ZrNbSn2Te4Se4 [Pm] by BEEF-vdW (remark: doubtful: it includes the strain energy of another functional's geometry) → formation energy -0.48 eV atom⁻¹
Zr8NO3 [C2/m], neutral O interstitial, 36-atom cell by DFT-LDA → density of states within about 0.4 eV of the Fermi energy 0.488 states/eV per atom
SrRhO6At [P312], neutral H interstitial, 27-atom cell by AM05+SOC → net μ_spin per cell 0.996 μ_B, highest spin moment of any atom 0.279 μ_B, largest orbital moment magnitude on any atom 0.004 μ_B
IrCo3Nb4 [#6] by MACE-MPA-0 (machine-learned potential) → formation energy -0.20 eV atom⁻¹
TlAsSe3 [P21] by GGA-PBEsol → formation energy -0.13 eV atom⁻¹
HfSn2S2Se4 [C2/m], sheet, 1 layer by HISS+SOC → computed minimum direct band gap 1.890 eV
Co6Hf2B [#225] by GGA-PBEsol → density of states within about 0.2 eV of the Fermi energy 0.801 states/eV per atom, spin polarization ratio near the Fermi energy 2.51 %, Voigt–Reuss–Hill shear modulus 104.3 GPa, isotropic Young's modulus in the Voigt–Reuss–Hill (VRH) scheme 269.8 GPa, elastic stiffness constant C11 336.7 GPa, elastic stiffness constant C12 158.6 GPa
AlMo [#227], (001) surface, 9.3 Å film by r2SCAN meta-GGA → mean NN distance 2.626 Å, geometric slab thickness excluding atomic radii 7.827 Å, minimum nearest-neighbour distance 2.594 Å
Ni4Pt2Co3 [#12] by SevenNet-l3i5 (machine-learned potential) (remark: without LO-TO splitting) → maximum zone-center phonon frequency (no LO-TO splitting) 256 cm⁻¹
Bi2UO6 [#164], (11-20) surface, 3.9 Å film by GGA-PBEsol → ionization potential (IP) 6.20 eV
In2GeSTe2 [P3m1], neutral Te-on-S antisite, 24-atom cell, from the pure elements by GGA-PBEsol → energy of formation 0.42 eV
SnCdAg2S2Se2 [#1] by optPBE-vdW → computed band-gap energy 0.00 eV
AlMn2Si [#139], (100) surface, 3.7 Å film by GGA-PBEsol → electron work function 4.54 eV
AgCuCo8Ru6 [#1] by PET-OMat-S (machine-learned potential) → atomic volume 12.6 Å^3/atom
NiBa3O4 [#167], tin dopant on a nickel site (SnNi), 1 in 4 by revPBE0 → computed largest energy gap near the Fermi level 3.958 eV, computed highest occupied to lowest unoccupied eigenvalue gap 3.958 eV, net μ_spin per cell 6 μ_B, highest spin moment of any atom 1.556 μ_B
Mo8Ru [I4/mmm], neutral Ru-on-Mo antisite (next to 8 Mo), 27-atom cell, Ru-rich by r2SCAN+SOC → energy of formation 0.74 eV
GaCu4Pt [#164], (11-20) surface, 6.2 Å film by GGA-PBEsol → surface energy γ 1.49 J/m²
Zr3Ti2N5 [C2/m], Hf substituting for Zr (site 1 of 2), 1 in 15 by r2SCAN meta-GGA → a 5.467 Å, cell parameter along the b axis 15.73 Å, cell parameter along the c axis 3.145 Å, average distance from the dopant site to its 6 nearest neighbors 2.221 Å, lattice volume change on a per-atom basis -0.164 %
Sc4C3 [#220], tantalum dopant on a scandium site (TaSc), 1 in 16 by HSE06 hybrid DFT → computed largest energy gap near the Fermi level 0.672 eV, computed highest occupied to lowest unoccupied eigenvalue gap 0.000 eV
Sc6Te2Se [#12] by HSE06 hybrid DFT → density of states within about 0.4 eV of the Fermi energy 0.568 states/eV per atom
AlCuSSe [#9], (010) surface, 7.6 Å film by DFT-LDA → ionization potential (IP) 5.69 eV
LuSBr [#59], selenium dopant on a sulfur site (SeS), 1 in 8 by HSE06+D3(BJ) (remark: doubtful: it includes the strain energy of another functional's geometry) → substitution energy 0.58 eV
CuAu3 [#65] by r2SCAN meta-GGA → atomic volume 16.0 Å^3/atom; vs measured: CuAu3 (Pm-3m): volume 15.58 Å³/atom (diffraction)
Ca6Si2SO [#12] by GGA-PBEsol → formation energy -1.25 eV atom⁻¹